We ran PBE on the (001) surface of cubic CoSe2 in Pa-3 (11.7 Å film) (remark: doubtful) and found that its net magnetic moment μ is 0.01 Bohr magnetons per atom.
When gallium monoarsenide(110) (film thickness 8.0 Å) is calculated with LAK, the EA is 3.81 eV. Experimentally, it has an electron affinity of 4.07 eV (single crystal, (110) face, photoelectric threshold minus gap).
We ran rev-vdW-DF2 on tetragonal ordered Sn$_{0.75}$Si$_{0.25}$(110) in I$\bar{4}$2d, No. 122 (film thickness 5.6 Å) and found that its average DOS within approximately ±0.2 eV of the Fermi level is 0.507 states/eV per atom.
When the (100) surface of Ti2CoNiSi2 in Pmn21 (3.7 Å film) is calculated with PBE, the WF is 4.53 eV.
We ran PBEsol on monoclinic ordered Sb$_2$Se$_{1.5}$Te$_{1.5}$(010) in C2/m, No. 12 (film thickness 8.3 Å) and found that its ionisation energy is 4.93 eV.
We ran r2SCAN on a Cu atom occupying a Ni lattice site (CuNi) in tetragonal Co$_2$NiSi$_6$ in I4/mmm, No. 139 (substitution level 1/5) and found that its average DOS within approximately ±0.4 eV of the Fermi level is 0.202 states/eV per atom.
We ran PBE0@PBE on a (001) surface slab of zirconium orthogermanate (thickness ≈ 10 Å, Se substituted for the outermost O) and found that its computed smallest valence-to-conduction band gap at the same k-point is 2.489 eV.
When orthorhombic manganese monoarsenide(100) in Pnma, No. 62 (film thickness 10.8 Å) is calculated with PBEsol, the mean nearest-neighbor separation is 2.389 Å, the z$_{max}$ − z$_{min}$ of the slab's atomic positions is 10.73 Å and the shortest interatomic contact is 2.348 Å.
We ran SevenNet-0 (machine-learned potential) on a neutral Ga antisite on the Hf site (GaHf) in hexagonal Ga$_3$Hf$_3$Ti$_2$ in P6$_3$/mcm, No. 193 (32-atom cell, chemical potentials of the pure elements) and found that its defect formation enthalpy ΔH$_f$ is 0.43 eV.
We ran PBEsol on tetragonal LaVO4 in I41/amd and found that its enthalpy of formation is -3.12 eV atom⁻¹.
We ran PBE on a neutral In antisite on the Ga site (InGa) (next to 4 As) in trigonal As$_2$Ga$_2$InN in P3m1, No. 156 (24-atom cell, chemical potentials of the pure elements) (remark: doubtful: it includes the strain energy of another functional's geometry) and found that its defect formation enthalpy ΔH$_f$ is 0.97 eV.
When the (010) surface of In3Al2GaP3As3 in Cm (12.3 Å film) is calculated with revPBE, the EA is 3.84 eV.
When a neutral Sn-on-Cu antisite in CuInSn2P4 in I-4 (32-atom cell, from the pure elements) is calculated with LDA (remark: doubtful: it includes the strain energy of another functional's geometry), the defect formation enthalpy ΔH$_f$ is 2.48 eV.
We ran PBE+D3(BJ) on a neutral Te vacancy (VTe) (next to 3 Cd and 1 Mg) in trigonal ordered Cd$_{0.5}$Mg$_{0.5}$Te in P3m1, No. 156 (cell size N$_{atoms}$ = 36) and found that its computed maximum bandgap in the neighbourhood of the Fermi energy is 1.280 eV and its computed gap between the highest occupied and lowest unoccupied levels is 1.280 eV.
When tetragonal O$_6$Sr$_2$TiZr(100) in I4/m, No. 87 (film thickness 5.6 Å) is calculated with PBE+U (remark: doubtful: it includes the strain energy of another functional's geometry), the specific surface energy is 1.03 J/m^2.
We ran PBE on an isolated sheet of CdI2-type anhydrous magnesium chloride (1 layer thick) and found that its computed band-gap energy is 6.10 eV. Experiment gives bulk MgCl2 (R-3m) a band gap of 9.2 eV.
We ran PBEsol on monoclinic C$_6$HfN$_2$Zr$_7$ in C2/m, No. 12 and found that its average DOS within approximately ±0.4 eV of the Fermi level is 0.197 states/eV per atom and its excess enthalpy over a mechanical mixture of C2/m HfZr$_7$N$_8$ and C2/m HfZr$_7$C$_8$ is -40.79 meV/atom.
We ran HSE06@PBE on orthorhombic Ge$_2$N$_2$O(010) in Cmc2$_1$, No. 36 (film thickness 11.7 Å) and found that its computed band-gap energy is 3.00 eV.
We ran LAK on B20 ruthenium monosilicide(001) (film thickness 7.0 Å) (remark: doubtful: it includes the strain energy of another functional's geometry) and found that its specific surface energy is 2.04 J/m^2.
When a neutral Ga antisite on the As site (GaAs) in rhombohedral AsGaInN in R3m, No. 160 (cell size N$_{atoms}$ = 28) is calculated with PBEsol, the mean outward relaxation of the nearest neighbours around the defect is -0.013 Å and the maximum host-atom displacement is 0.117 Å.
We ran PBEsol on neutral interstitial Zn (Zn$_{\mathrm{i}}$) in tetragonal ordered Hg$_{0.5}$Zn$_{0.5}$Te in P$\bar{4}$m2, No. 115 (32-atom cell, chemical potentials of the pure elements) and found that its defect formation enthalpy ΔH$_f$ is 1.75 eV.
We ran PBEsol on a neutral Al-on-Mo antisite (site 2 of 3) in TiMo3Al2C2 in P3m1 (32-atom cell) and found that its average DOS within approximately ±0.4 eV of the Fermi level is 0.471 states/eV per atom.
When monoclinic ordered Sc$_{0.8}$Al$_{0.2}$N(100) in C2/m, No. 12 (film thickness 13.5 Å) is calculated with optB86b-vdW, the WF is 3.53 eV.
When orthorhombic stannous sulfide in Pnma, No. 62 is calculated with PBEsol, the volume is 23.5 A^3/atom. Experimentally, it has a volume of 24.31 Å³/atom (diffraction).